Computed values

DFT-r2SCAN gives Mg5Zn4Ga (space group P4/mmm) a 11 component of the elastic stiffness tensor in Voigt notation of 68.0 GPa, a 12 component of the elastic stiffness tensor in Voigt notation of 49.4 GPa, a 13 component of the elastic stiffness tensor in Voigt notation of 52.0 GPa, a 33 component of the elastic stiffness tensor in Voigt notation of 65.1 GPa, a 44 component of the elastic stiffness tensor in Voigt notation of 40.8 GPa and a 66 component of the elastic stiffness tensor in Voigt notation of 45.2 GPa.
r²SCAN shifted to the HSE06 gap gives K2Zn2Be3F12 (space group P213) a direct optical absorption onset E_onset at 10 μm⁻¹ of 9.87 eV, an α_direct at λ = 589 nm of 0.00 per μm and an ideal solar conversion efficiency of a 0.5 micron thick PV cell without phonon-assisted absorption of 0.0 %.
r²SCAN+U predicts that Cs2CaPuI6 (space group Fm-3m) has a convex hull distance ΔE_hull of 24 meV/atom and a density of 4.41 g/cm3.
DFT-r2SCAN predicts that gamma-MgAgSb has a B/G ratio of 2.86, a longitudinal sound velocity of 3.74 km s⁻¹, a shear wave velocity of 1.83 km s⁻¹, an average sound velocity of 2.05 km s⁻¹, a Debye characteristic temperature of 210 K and a κ_min of 0.49 W m⁻¹ K⁻¹. In experiments on MgAgSb (I-4c2), the transverse speed of sound is 1.715 km/s. In experiments on MgAgSb (phase not stated), the longitudinal speed of sound is 3708 m/s (polycrystal).
DFT-HSE06 predicts that Cs2LiCr(CN)6 (space group Fm-3m) has a calculated energy gap of 4.54 eV.
DFT-r2SCAN gives LaY2Al6 (space group P6/mmm) a bare Drude plasma energy of 4.28 eV, a lowest principal unscreened plasma frequency of 3.60 eV, a first (lowest) plasmon energy of 14.01 eV, a total solar absorptance of an opaque surface of 44 %, a VLT (10 nm film) of 19 % and a hyperbolic window width of 0.00 eV.
DFT-HSE06 gives BaMo6Te8 (space group R-3) a calculated band gap in the presence of spin-orbit coupling of 0.00 eV.
r²SCAN+rVV10 predicts that CsAcCdTe3 (space group Cmcm) has a mean net atomic charge of Cs from Bader analysis of 0.79 e, a mean net atomic charge of Cd from Bader analysis of 0.48 e, a mean net atomic charge of Ac from Bader analysis of 1.91 e and a mean net atomic charge of Te from Bader analysis of -1.06 e.
DFT-r2SCAN gives Zr2TiPd9 (space group P4/mmm) a volume per atom of 15.6 A^3/atom.
DFT-r2SCAN predicts that Cu4Au4Ga (space group I4/mmm) has a CIELAB lightness L* of 85, an a* coordinate in CIELAB color space of 6, a CIE b* of 10 and a C* of 12.
DFT-r2SCAN gives Mg(HSeO3)2 (space group P2_1/c) a band-gap shift per unit pressure of -32.5 meV/GPa, a calculated band gap volume deformation potential of 1.35 eV, a calculated aV (lowest direct gap) of 1.40 eV and a bulk modulus of 41.6 GPa.
DFT-r2SCAN predicts that Au2InGa2 (space group P6_3/mmc) has an interband part of Im ε(ω) at a photon energy of 0.5 eV of 78, an interband part of Im ε(ω) at a photon energy of 0.75 eV of 45, an interband part of Im ε(ω) at a photon energy of 1 eV of 29, an interband part of Im ε(ω) at a photon energy of 1.25 eV of 28, an interband part of Im ε(ω) at a photon energy of 1.5 eV of 24 and an interband part of Im ε(ω) at a photon energy of 2 eV of 34.
r²SCAN+rVV10 predicts that Th4PSe4 (space group C2/m) has a volume per atom of 28.2 A^3/atom.
DFT-r2SCAN gives Ra2NiCoS4 (space group P4mm) a ⟨V_Bader⟩(Ra) of 29.5 Å^3, a ⟨V_Bader⟩(Ni) of 11.6 Å^3, a ⟨V_Bader⟩(Co) of 11.7 Å^3 and a ⟨V_Bader⟩(S) of 27.6 Å^3.
r²SCAN+U gives Cu2CdO3 (space group Pmmn) a formation energy from the elements of -0.95 eV per atom.
DFT-r2SCAN predicts that HgCd5O6 (space group C2/m) has a reflectivity at 450 nm of 23 %, a reflectivity at 550 nm of 23 %, a reflectivity at 633 nm of 23 % and a reflectivity at 650 nm of 23 %.
r²SCAN+rVV10 predicts that BiGaCl4 (space group C2/c) has a Ga 4s electron count per atom (filled states) of 2.0, a centroid of the occupied Ga 4s PDOS (E_VBM = 0) of -2.40 eV, a Ga 4p electron count per atom (filled states) of 0.8, a Bi 6s electron count per atom (filled states) of 2.0, a centroid of the occupied Bi 6s PDOS (E_VBM = 0) of -9.48 eV and a Bi 6p electron count per atom (filled states) of 1.8.
DFT-r2SCAN gives MoPd6Cu (space group P4/mmm) a Mo-site Vzz of 1.67 ×10²¹ V/m², a Mo-site field-gradient asymmetry parameter of 0.00, a modulus of the molybdenum nuclear quadrupole coupling e²Qq/h of 0.891 MHz, a position of the highest-frequency peak in the molybdenum NQR spectrum of 0.267 MHz, a Cu-site Vzz of 1.21 ×10²¹ V/m² and a Cu-site field-gradient asymmetry parameter of 0.00.
DFT-r2SCAN predicts that Sr2PaVS6 (space group P2_1/c) has a distance between the nearest vanadium and sulfur atoms of 2.43 Å, a distance between the nearest protactinium and sulfur atoms of 2.61 Å and a distance between the nearest strontium and sulfur atoms of 3.00 Å.
r²SCAN+rVV10 predicts that CsHg2AuBr8 (space group P-1) has a ⟨V_Bader⟩(Cs) of 40.8 Å^3, a ⟨V_Bader⟩(Hg) of 25.9 Å^3, a ⟨V_Bader⟩(Au) of 20.2 Å^3 and a ⟨V_Bader⟩(Br) of 36.8 Å^3.
DFT-HSE06 gives Al2Si2O7 (space group C2/c) a calculated energy gap of 7.19 eV.
DFT-r2SCAN gives KDP (KH2PO4) (space group I-42d) a mean net atomic charge of K from Bader analysis of 0.89 e, a mean net atomic charge of H from Bader analysis of 0.66 e, a mean net atomic charge of P from Bader analysis of 3.87 e and a mean net atomic charge of O from Bader analysis of -1.52 e.
DFT-r2SCAN predicts that ScZr2Ru3 (space group P4/mmm) has an interband part of Im ε(ω) at a photon energy of 3 eV of 19 and an interband part of Im ε(ω) at a photon energy of 5 eV of 13.
DFT-r2SCAN predicts that Nb3AuGa (space group P2_13) has a plasma frequency of 2.09 eV, a r.m.s. Fermi speed of 2.81 ×10⁵ m/s and a ρ·λ of 32.3 ×10⁻¹⁶ Ω m².
DFT-r2SCAN gives V4GePN2 (space group P-6m2) a distance between the nearest vanadium and nitrogen atoms of 2.00 Å, a distance between the nearest vanadium and phosphorus atoms of 2.41 Å and a distance between the nearest vanadium and germanium atoms of 2.67 Å.
r²SCAN+rVV10 predicts that Eu2AtBr3 (space group P63mc) has a Eu-site μ_spin magnitude (incl. SOC) of 6.87 μB and a total spin moment M_spin with spin–orbit coupling (SOC) of 13.96 μB per formula unit.
r²SCAN+rVV10 gives C15H11Br2CuN2O (space group P-1) a ⟨V_Bader⟩(N) of 11.7 Å^3, a ⟨V_Bader⟩(H) of 6.5 Å^3, a ⟨V_Bader⟩(Cu) of 14.6 Å^3, a ⟨V_Bader⟩(C) of 10.0 Å^3, a ⟨V_Bader⟩(O) of 16.4 Å^3 and a ⟨V_Bader⟩(Br) of 37.2 Å^3.
DFT-r2SCAN gives YbFe4Ge2 (space group P4_2/mnm) a shear elastic modulus of 46.5 GPa, a Young's modulus E of 122 GPa, a transverse contraction ratio of 0.32, a density of 8.48 g/cm3, a bulk modulus of 112 GPa and a universal anisotropy factor AU of 0.82.
r²SCAN+rVV10 gives C8H8Br2N2OSTe (space group P-1) a ⟨V_Bader⟩(C) of 9.6 Å^3, a ⟨V_Bader⟩(H) of 6.2 Å^3, a ⟨V_Bader⟩(O) of 17.6 Å^3, a ⟨V_Bader⟩(N) of 15.1 Å^3, a ⟨V_Bader⟩(Te) of 29.1 Å^3 and a ⟨V_Bader⟩(S) of 16.8 Å^3.
DFT-r2SCAN gives CaFe2Si3 (space group Cmcm) a Fe 3d electron count per atom (filled states) of 7.1, an iron 3d band centre (filled states only, Fermi level at zero) of -2.41 eV, a Si 3p electron count per atom (filled states) of 3.1 and a silicon 3p band centre (filled states only, Fermi level at zero) of -4.32 eV.
r²SCAN+rVV10 predicts that CdCN3H6Br3 (space group C2/c) has a mh* (14° from a*) of 0.82 m_e, a hole eff. mass (14° from c) of 8.7 m_e and a hole effective mass along the b axis of 28 m_e.
DFT-r2SCAN predicts that PdCr6S8 (space group R-3) has a magnetic moment of 0.00 μB per atom.